First-principles data

Compound; Space group; System; Theory; Remark; Result; experiment
ZnRhSi2; P4/nmm; +4.5% uniaxial strain along [010]; HSE06 hybrid DFT; -; theoretical energy band gap 0.00 eV; -
CdCu7O8; P3m1; -; MACE-MPA-0 (machine-learned potential); without LO-TO splitting; highest Γ-point phonon frequency 492 cm⁻¹; -
SnO2; Fd-3m; -1.2% uniaxial strain along [110]; BLYP; -; V/N 16.4 A^3/atom; unstrained SnO2 (P42/mnm): volume 11.97 Å³/atom (diffraction)
WPbS2Se2; #156; at the lattice parameters of WSnS2Se2; DFT-LDA; -; theoretical energy band gap 0.00 eV; -
SrCaNb2O6; Pmn21; +0.75% uniaxial strain along [010]; r2SCAN meta-GGA; -; "maximum first-shell bond length around strontium 2.778 Å; mean lateral strain ε_lat -0.247 %"; -
SnSi8C; R3m; -0.8% uniaxial strain along [11-20]; r2SCAN meta-GGA; -; "electronic DOS in a window of about ±0.2 eV centered on the Fermi energy 0.105 states/eV per atom; energy difference ΔE with respect to the unstrained lattice 0.388 meV per atom; stress along the uniaxial loading direction (positive for tension) -0.937 GPa"; -
Be4CdTe5; #119; -; HSE06 hybrid DFT; -; electron band mass 0.38 m_e; -
IrZn2Ge; #194; -; GGA-PBEsol; -; V/N 15.3 A^3/atom; -
LiLu2NbO6; #14; -; HISS+SOC; doubtful; hole effective mass (harmonic mean over directions) 2.193 m_e; -
Ag3GeS4; Pmn21; +1% uniaxial strain along [001]; r2SCAN meta-GGA; -; "maximum first-shell bond length around germanium 2.238 Å; mean lateral strain ε_lat -0.422 %"; -
MnCu4ZnAlGa; #123; at the lattice parameters of MnCu4ZnInGa; TM; -; theoretical energy band gap 0.00 eV; -
FeV2TeS5; Cm; on the lattice of FeNb2TeS5; r2SCAN meta-GGA; doubtful; theoretical energy band gap 0.00 eV; -
ScGa2; #191; -; r2SCAN meta-GGA; -; "electronic DOS in a window of about ±0.2 eV centered on the Fermi energy 0.360 states/eV per atom; average electron speed at the Fermi level 6.175 10⁵ m/s"; -
Pb2Cd2SnSe5; #2; 1 GPa; GGA-PBEsol; doubtful: the gap is so narrow that the bands may be inverted; hole effective mass (harmonic mean over directions) 0.314 m_e; -
Na2AlH5; #123; +1.2% equibiaxial strain in (110); GGA-PBEsol; -; V/N 12.2 A^3/atom; -
YBrClI; #2; -; rVV10; doubtful; electron band mass 1.21 m_e; -